DFT results

## cubic Mg2Ge
RPBE results
mean atomic volume: 22.7 Å³/atom

## Pb2MnO4 (space group P-421c)
revTPSS results
mean atomic volume: 15.1 Å³/atom
experimental value: volume = 14.98 Å³/atom (diffraction)

## graphite (C) (space group P6_3/mmc, hexagonal)
LDA results
mean atomic volume: 8.6 Å³/atom
experimental value: volume = 8.82 Å³/atom (diffraction)

## full-Heusler Ni2TiSn
revPBE results
mean atomic volume: 14.6 Å³/atom
experimental value: volume = 14.11 Å³/atom (diffraction)

## AlB2-type MnB2 (space group P6/mmm, hexagonal)
PET-OMat (a learned potential that was trained on PBE), at its own relaxed structure and not DFT's results
mean atomic volume: 7.5 Å³/atom
experimental value: volume = 7.92 Å³/atom (diffraction)

## hexagonal Lu5Sn3 (space group P6_3/mcm, hexagonal)
PBE results
mean atomic volume: 26.5 Å³/atom

## Heusler Ni2VSn (space group Fm-3m, cubic)
PBE0 results
mean atomic volume: 13.8 Å³/atom
experimental value: volume = 13.74 Å³/atom (diffraction)

## monoclinic Hg3Se2Br2 (space group C2/m, monoclinic)
LDA results
mean atomic volume: 27.2 Å³/atom
experimental value: volume = 28.79 Å³/atom (diffraction)

## rocksalt LiBr (space group Fm-3m, cubic)
PBEsol results
mean atomic volume: 19.8 Å³/atom
experimental value: volume = 20.81 Å³/atom (diffraction)

## antifluorite K2Se
PBEsol results
mean atomic volume: 36.7 Å³/atom
experimental value: volume = 37.69 Å³/atom (diffraction)

## alpha-Cr2O3
revPBE+D3 results
mean atomic volume: 9.6 Å³/atom
experimental value: volume = 9.64 Å³/atom (diffraction)

## tetragonal BiOCl
revPBE results
remark: it relaxed far from the starting structure
mean atomic volume: 26.0 Å³/atom
experimental value: volume = 18.49 Å³/atom (293 K, diffraction)